hybrid DFT (HSE06) predicts that Zr4CoN5 [No. 87] (no spin) has a near-Fermi-level density of states (DOS, window half-width ≈ 0.4 eV) of 0.278 states/eV per atom and a ΔE vs. the FM-initialized calculation of 2059 meV per Co atom.
hybrid DFT (HSE06) gives Zr4PtIn2Ga [I4mm] a near-Fermi-level density of states (DOS, window half-width ≈ 0.4 eV) of 0.540 states/eV per atom.
hybrid DFT (HSE06) gives Pb2W2S5Se3 [No. 156] (at 0.5 GPa) a near-Fermi-level density of states (DOS, window half-width ≈ 0.4 eV) of 0.247 states/eV per atom.
rVV10 gives CdCr2C [No. 8] (spins parallel) a near-Fermi-level density of states (DOS, window half-width ≈ 0.4 eV) of 0.893 states/eV per atom and a spin polarization P close to the Fermi level of 0.83 %.
DFT (r2SCAN) gives HfZrV4 [Cm] (on the lattice of ZrTaV4) a near-Fermi-level density of states (DOS, window half-width ≈ 0.4 eV) of 1.626 states/eV per atom.
r2SCAN+D3(BJ) gives Ru2V2Ti2NbZr [No. 115] a near-Fermi-level density of states (DOS, window half-width ≈ 0.4 eV) of 0.769 states/eV per atom and a largest on-site spin moment of 1.942 μ_B.
LAK gives Ga4InHgTe8 [No. 111] a near-Fermi-level density of states (DOS, window half-width ≈ 0.4 eV) of 0.340 states/eV per atom.
DFT (r2SCAN) predicts that InZn5Sc6 [No. 65] has a near-Fermi-level density of states (DOS, window half-width ≈ 0.4 eV) of 0.696 states/eV per atom.
DFT (PBEsol) gives D019 Fe3Ge [No. 194] (spins 90° spiral) a near-Fermi-level density of states (DOS, window half-width ≈ 0.4 eV) of 1.129 states/eV per atom, a largest on-site spin moment of 1.832 μ_B and an energy relative to the FM-initialized state of 57.79 meV per Fe atom. In experiments on Fe3Ge (hexagonal kagome, Mn3Sn type, P63/mmc), the ordered moment is 2 μB (for Fe).
DFT (r2SCAN) gives ordered Sr2Zn0.5Cd0.5 [No. 129] (on the lattice of Ba4ZnCd) a near-Fermi-level density of states (DOS, window half-width ≈ 0.4 eV) of 0.882 states/eV per atom.
vdW-DF gives G-phase Al12Mn (+1.5% biaxial strain in the (001) plane) a near-Fermi-level density of states (DOS, window half-width ≈ 0.4 eV) of 0.306 states/eV per atom.
DFT (r2SCAN) predicts that Al7NiNb2Ti2 [No. 44] has a near-Fermi-level density of states (DOS, window half-width ≈ 0.4 eV) of 0.530 states/eV per atom.
N12 predicts that InTa2Se2S2 [No. 9] (Cc order with 71% unlike pairs) has a near-Fermi-level density of states (DOS, window half-width ≈ 0.4 eV) of 0.416 states/eV per atom.
MS2 predicts that ordered Sn0.5Ge0.5Pb5 [No. 156] has a near-Fermi-level density of states (DOS, window half-width ≈ 0.4 eV) of 0.273 states/eV per atom.
MS-B86bl predicts that Pb3Si4C5 [No. 156] has a near-Fermi-level density of states (DOS, window half-width ≈ 0.4 eV) of 0.259 states/eV per atom.
optB88-vdW gives Mo3VS7Se [No. 8] (-3% uniaxial strain along [001]) a near-Fermi-level density of states (DOS, window half-width ≈ 0.4 eV) of 0.328 states/eV per atom.
hybrid DFT (HSE06) predicts that BaCaCu8As4 [C2/m] has a near-Fermi-level density of states (DOS, window half-width ≈ 0.4 eV) of 0.265 states/eV per atom.
r2SCAN+rVV10 gives pyrite-type iridium oxide (+3% biaxial strain in the (001) plane) a near-Fermi-level density of states (DOS, window half-width ≈ 0.4 eV) of 0.639 states/eV per atom.
PBEsol+D3(BJ) gives C26H12Cl4GaTe14 [No. 11] (remark: doubtful: the average over energy may be far from the value at the Fermi level itself, and can even change the other way) a near-Fermi-level density of states (DOS, window half-width ≈ 0.4 eV) of 0.062 states/eV per atom.
DFT (r2SCAN) predicts that TaPbO3 [No. 221] has a near-Fermi-level density of states (DOS, window half-width ≈ 0.4 eV) of 0.390 states/eV per atom.
DFT (r2SCAN) predicts that Sn4Ni8CaSr [No. 97] (+2.4% biaxial strain in the (110) plane, other dimensions held) has a near-Fermi-level density of states (DOS, window half-width ≈ 0.4 eV) of 0.754 states/eV per atom, an energy difference ΔE with respect to the unstrained lattice of 14.04 meV atom⁻¹ and a mean in-plane stress σ∥ (positive = tensile) of 5.523 GPa.
mBEEF gives VNiO4 [No. 13] a near-Fermi-level density of states (DOS, window half-width ≈ 0.4 eV) of 0.272 states/eV per atom, a spin polarization P close to the Fermi level of 90.65 % and a largest on-site spin moment of 0.939 μ_B.
DFT (r2SCAN) gives ScZr2NbC4 [Cmmm] a near-Fermi-level density of states (DOS, window half-width ≈ 0.4 eV) of 0.146 states/eV per atom and a total-energy difference E − E(ordered P2/m) of -9.323 meV atom⁻¹.
optPBE-vdW gives AgInS2 [Pmn21] a near-Fermi-level density of states (DOS, window half-width ≈ 0.4 eV) of 0.077 states/eV per atom.